Simulation summary

Crystal; Symmetry; System; Functional; Result; expt.
chalcopyrite-type P₂SnZn; -; -; DD-RSH-CAM with spin-orbit coupling; calculated band gap 1.78 eV; band gap = 1.45 eV (chalcopyrite, 300 K, direct, undoped)
GaInS₃; Cmc2₁; -; HSE06+D3; "calculated least direct gap 3.00 eV; calculated band gap with spin-orbit coupling 2.85 eV; density 4.34 g/cm³; energy above competing phases -10 meV/atom"; GaInS3 (P61): band gap = 2.73 eV (imaging spectroscopic ellipsometry)
MgCdSe2; P-4m2; -; r2SCAN+rVV10, without spin-orbit coupling, at 300 K; "density-of-states mass of the electrons 0.17 mₑ; density-of-states mass of the holes 2.03 mₑ"; -
LaSSe; P2₁/c; -; DFT (r2SCAN); "shear modulus 40 GPa; Young's modulus 101 GPa"; -
CdGa4Bi4S; R3m; (11-20) surface; DFT (r2SCAN); ionization energy 4.51 eV; -
Be₄CdTe₅; I-4m2; -; r2SCAN+rVV10; "density 5.28 g/cm³; energy above competing phases 34 meV/atom; cohesive energy 3.36 eV/atom"; -
SiSeS; P21/c; Zn on Si's site; the study of a defect (r2SCAN+rVV10, against HSE06's band edges, with one trapped carrier's self-interaction removed); defect's formation energy in mid-gap, under the growth that favours it 1.65 eV; -
AsHoPd (101) surface; Pnma; -; DFT (r2SCAN); surface energy 1.36 J/m2; -
Ag2SiSe3; Cmc21; Bi on Se's site; the study of a defect (r2SCAN+rVV10, against HSE06's band edges); defect's formation energy in mid-gap, under the growth that favours it 1.64 eV; -
Cd4Te3Se; Pmm2; -; DFT (r2SCAN); net magnetic moment 0.00 μB/atom; -
CoSi₂Ta₂; C2/m; -; DFT-LDA; "density 11.73 g/cm³; energy above competing phases 43 meV/atom; states at Fermi level 0.45 per eV per atom"; -
LiPb3; I4/mmm; -; DFT (r2SCAN); "density 9.34 g/cm³; energy above competing phases 21 meV/atom; cohesive energy 2.65 eV/atom; states at Fermi level 0.40 per eV per atom"; -